## hafnium zirconium oxide Hf3ZrO8 [Amm2]
r2SCANh results
calculated widest gap near the Fermi level: 5.872 eV
calculated gap between filled and empty levels: 5.872 eV

## gallium aluminum oxide GaAlO3 [R3c], Si on the Al site, 1 in 8
PBEsol results
lattice constant a: 4.906 Å
lattice constant c: 13.21 Å
mean distance from the doped site to its 6 nearest neighbours: 1.831 Å
change in volume per atom: 0.729 %

## intermetallic Sc4Fe3CoRh4 [P2/m]
PBE results
magnetic moment: 0.7 μB/atom

## intermetallic ScTaMo4 [F-43m], neutral vacancy on the Mo sublattice, 24-atom cell
PBE results
density of states within about 0.4 eV of the Fermi level: 0.790 states/eV per atom

## lithium strontium nitride LiSrN [P4_2/mmc], neutral vacancy on the N sublattice, 24-atom cell, from the pure elements
PET-OMat-S (machine-learned potential) results
formation energy: 2.1 eV

## nickel iridium silicide NiIr2Si6 [Immm]
r2SCAN+rVV10 results
density of states within about 0.4 eV of the Fermi level: 0.235 states/eV per atom

## B2 FeTi, neutral vacancy on the Fe sublattice, 32-atom cell, Ti-rich
r2SCAN results
remark: doubtful: it includes the strain energy of another functional's geometry
formation energy: 1.1 eV

## SrBaPI [R3m], neutral vacancy on the Ba sublattice, 28-atom cell
PBE results
net spin moment of the cell: 2 μB
largest spin moment on one atom: 0.550 μB

## (110) intermetallic Cu4Zn surface [I4/m], 12.3 Å film
PET-OMat-S (machine-learned potential) results
surface energy: 1.7 J/m2

## Na7W [Pm-3]
PBE results
energy of mixing from Na and W in the Pm-3n structure: 813.5 meV/atom

## intermetallic MoCrAl [I4mm], neutral vacancy on the Mo sublattice, 27-atom cell, from the pure elements
RPBE results
remark: doubtful: it includes the strain energy of another functional's geometry
formation energy: 2.2 eV

## SnSiC2 [P3m1], neutral vacancy on the C sublattice (next to 1 Si and 3 Sn), 36-atom cell, from the pure elements
PET-OMat-S (machine-learned potential) results
formation energy: 0.5 eV

## fluorite-type CoSi2 [Fm-3m]
PBE results
volume: 13 Å³/atom
experiment: volume 12.87 Å³/atom (diffraction)

## intermetallic Ir2Pd3 [Immm]
PET-OMat-S (machine-learned potential) results
shear modulus (Hill average): 87.84 GPa
Young's modulus (Hill average): 232.6 GPa

## europium zinc phosphide EuZn2P2 [P-3m1]
PBE+D3(BJ)+U results
largest spin moment on one atom: 6.704 μB

## δ-MoN [P63mc], Ti substituting for Mo (site 1 of 2), 1 in 16
r2SCAN results
remark: doubtful: the cells may differ in a second way, such as a distortion that only some of them made, so their differences needn't come from the stated change
substitution energy: -2.6 eV

## (001) rock-salt CaS surface, 14.1 Å film
HSE06 results
calculated smallest direct gap: 3.453 eV
experiment: bulk CaS (NaCl type, Fm-3m): smallest direct gap 5.34 eV (single crystal, 2 K, direct gap at X point)

## SnO [Pmn21], sheet, 3 layers
PBE+D3(BJ) results
electron affinity: 3.3 eV
experiment: SnO (P4/nmm): electron affinity 3.8 eV (printed film about 4 nm thick, UPS)

## Ge5Si2C5 [Pm], neutral vacancy on the Si sublattice (3-fold site), 24-atom cell
PBEsol results
mean outward shift of the defect site's first shell of neighbours: 0.003 Å
largest shift of a host atom: 1.989 Å

## cadmium mercury selenide CdHgSe2 [Pmn2_1], (100) facet, 11.0 Å film
PBE results
electron affinity: 4.7 eV

## Si5C3 [Pm], As on the Si site (site 4 of 5), 1 in 20
GFN1-xTB (tight binding) results
density of states within about 0.4 eV of the Fermi level: 0.136 states/eV per atom

## WPtTe4 [P21/m]
r2SCAN results
density of states within about 0.4 eV of the Fermi level: 0.352 states/eV per atom

## (010) GeSiAs2O surface [Cc], 12.7 Å film
HSE06@PBE results
electron affinity: 4.0 eV

## Al2Cs2As2O7 [Imm2]
PBEsol results
calculated band gap: 3.6 eV